DFT results

IrPbKH$_6$ (space group F-43m, cubic) | LC-ωPBE | lowest q = 0 optical phonon frequency ν$_{opt}$ (minus sign if imaginary) 45.80 cm^-1
PdSr$_2$TeO$_6$ (space group C2/m, monoclinic) | DFT-HSE06 | calculated direct band gap 3.216 eV
Zr2TiPtSi4 (space group Pm) | DFT-PBEsol (remark: doubtful: the average over energy may be far from the value at the Fermi level itself, and can even change the other way) | DOS within ~0.2 eV of E$_F$ 0.428 states/eV per atom
potassium aurate (space group Cmcm, orthorhombic) | DFT-PBEsol | mean atomic volume 19.2 A^3/atom; vs experiment: KAuO2 (Pmmm): volume = 15.75 Å³/atom (diffraction)
AgCuHgSnS4 (space group I-4), +1.5% biaxial strain in the (100) plane, other dimensions held | DFT-r2SCAN (remark: without LO-TO splitting) | highest-frequency Γ mode without LO–TO splitting 321 cm^-1
CrB-type zirconium monosilicide, -1.2% uniaxial strain along [010] | DFT-HSE06 | mean atomic volume 17.3 A^3/atom; vs experiment: unstrained ZrSi (Cmcm): volume = 17.49 Å³/atom (diffraction)
AlGaMgSeSTe$_2$ (space group P1, triclinic), +0.5% biaxial strain in the (010) plane | DFT-PBEsol (remark: without LO-TO splitting) | highest-frequency Γ mode without LO–TO splitting 396 cm^-1
MnFeTe2 (space group P-4m2) | DFT-HSE06 (remark: doubtful: it includes the strain energy of another functional's geometry) | ΔE$_f$ -0.09 eV/atom
MgZnSeTe (space group R3m), +1.6% biaxial strain in the (0001) plane, other dimensions held | DFT-HSE06 | calculated direct band gap 2.396 eV
InAlSc$_2$O$_6$ (space group P2$_1$/c, monoclinic) | SevenNet-0+D3(BJ) (machine-learned potential) | ΔE$_f$ -2.96 eV/atom
TiGe$_3$ (space group I4/mmm, tetragonal) | DFT-PBEsol (remark: without LO-TO splitting) | highest-frequency Γ mode without LO–TO splitting 216 cm^-1
PtVHf$_2$ (space group P4/mmm, tetragonal) | DFT-r2SCAN | electrical resistivity at 300 K 34.5 μΩ-cm